DFT results

| formula | space group | system | method | remark | net magnetization [μB/atom] | experimental value |
|---|---|---|---|---|---|---|
| ZnVO₃ (100) surface | Pnma, No. 62 | 5.1 Å thick | GGA-PBEsol | - | 0.2 | - |
| Fe5Pt4Pd | P4/mmm | - | HSE06 | - | 1.8 | - |
| ErPt (100) surface | Pnma, No. 62 | 3.5 Å thick | GGA-PBEsol | - | 1.3 | - |
| ScIr2Co | C2/m | - | r²SCAN | - | 0.6 | - |
| CoNi₄ (001) surface | I4/m, No. 87 | 6.9 Å thick | mBEEF | - | 1.0 | - |
| RuNi₂Pt₃ | Amm2, No. 38 | - | HSE06 | - | 0.9 | - |
| SrPb₃Cu₂O₆ | C2, No. 5 | - | HSE06 | doubtful | 0.0 | - |
| IrCo | P-3m1 | (10-10) surface, 9.2 Å film | HISS | - | 1.3 | - |
| Co₃Pt₅ (110) surface | P4/mmm, No. 123 | 3.8 Å thick | HSE06 | doubtful: the cells may be in different spin or electronic states, so their differences needn't come from the stated change | 1.2 | - |
| NbMoS3Se | Cm | sheet, 1 layer | TM | - | 0.0 | - |
| Ni | Fm-3m | (110) surface, 3.7 Å film | GGA-PBEsol | - | 0.7 | - |
| Rb₂ReBr₆ (111) surface | Fm3̄m, No. 225 | 12.1 Å thick | optPBE-vdW | not the ground state | 0.3 | - |
| Sc5Co4Ga | P4/mmm | (110) surface, 8.8 Å film | r²SCAN | - | 0.2 | - |
| Mn₂SiGe | P2₁, No. 4 | - | N12 | - | 0.5 | MnSi0.5Ge0.5 (alloy, B20 cubic chiral, P213): saturation moment per atom = 0.5 μB (high-field magnetization) |
| MoVSe₂Te₂ | Pm, No. 6 | two-dimensional structure, 2-layer-thick film | v2-sregTM | - | 0.1 | - |